Simulation summary

crystal, space group, case, functional, remark, result, experimental value
TaNb2N3, R32, -, PBEsol, -, volume 10.6 Å³ per atom, -
cadmium metastannate, C2/m, -, SevenNet-l3i5 (machine-learned potential), -, volume 14.3 Å³ per atom, -
rocksalt scandium nitride, -, "point defect C(N), 1 in 16", HSE06, doubtful, net spin moment of the cell 0.250 μB; largest spin moment on one atom 0.087 μB, -
W2CSi, P-6m2, -, r2SCAN, without LO-TO splitting, highest zone-center phonon frequency 612 cm⁻¹, -
platinum, -, "thin film exposing the (111) face, about 9 Å thick, with Ir for the outermost Pt", PBEsol, -, density of states within about 0.2 eV of the Fermi level 1.962 states/eV per atom, -
silicon carbide, I-4m2, "point defect Al(Si), under +0.5% of biaxial strain in the (001) plane, 1 in 16", LDA, -, calculated widest gap near the Fermi level 1.368 eV; calculated gap between filled and empty levels 0.000 eV, "undoped SiC (6H, P63mc): band gap = 3.0 eV (UV-Vis-NIR transmission)"
ZrTiCoSi2, I-4m2, -, PBEsol, -, volume 15.0 Å³ per atom, -
CoNiSi4, P4/mmm, -, revTPSS, -, density of states within about 0.4 eV of the Fermi level 0.197 states/eV per atom, -
SnGe, -, "(100) film, about 11 Å thick, with Pb for the outermost Sn", r2SCAN, -, work function 3.96 eV, -
WMoO6, Pmn21, "2D form, 1 layer", PBE, doubtful: it includes the strain energy of another functional's geometry, formation energy -2.03 eV per atom, -
SnSi2CGe2, P3m1, "point defect B(C), 1 in 4", r2SCAN, -, lattice constant a 3.795 Å; lattice constant c 9.440 Å; mean distance from the doped site to its nearest neighbour 1.967 Å; change in volume per atom 0.827 %, -
gallium telluride, -, "point defect Sb(Te) in a sheet, 1 in 18", HSE06, -, calculated widest gap near the Fermi level 1.449 eV; calculated gap between filled and empty levels 0.371 eV; largest spin moment on one atom 0.199 μB, -
orthorhombic magnesium germanium nitride(100), -, 8.3 Å film, HSE03, -, ionization potential 5.49 eV, -
In4GaSb5, Imm2, -, PBEsol, -, volume 33.1 Å³ per atom, -
Ta2Mo2CN, I-4m2, -, SevenNet-l3i5 (machine-learned potential), -, bulk modulus 225 GPa, -
zincblende cadmium selenide(110), -, 10.8 Å film, LDA, -, ionization potential 5.93 eV, "CdSe (phase not stated): ionisation energy = 6.62 eV (single crystal, (110) face, 1x1 surface)"
TiCoCuAl(110), P4mm, 7.9 Å film, PBE, -, work function 4.21 eV, -
GaAl3N4, P3m1, "neutral Al vacancy (site 2 of 3), 32-atom cell", LDA, "doubtful: the moment doesn't fit the electron count, so bands are partly filled on this k-mesh", net spin moment of the cell 1.625 μB; largest spin moment on one atom 0.387 μB, -
Mn2CoNi, P4/mmm, -, PBEsol, -, lowest optical phonon at the zone centre (negative if imaginary) 198.7 cm⁻¹, -
Al2PSb(010), Cm, 6.2 Å film, LDA, doubtful: the gap is so narrow that the bands may be crossed or inverted, calculated band gap 0.14 eV, -
AlSb, F-43m, -, PBE, -, calculated widest gap near the Fermi level 1.240 eV; calculated gap between filled and empty levels 1.240 eV, "band gap = 1.58 eV (sphalerite, 300 K, indirect)"
Zr3NbC4(11-20), R-3m, 6.6 Å film, PBE, -, work function 3.23 eV, -
Ga2TeSe, -, 2D form, PBE, -, formation energy -0.47 eV per atom, -
Al3As2Sb(100), Imm2, 4.1 Å film, HSE06, -, electron affinity 3.44 eV, -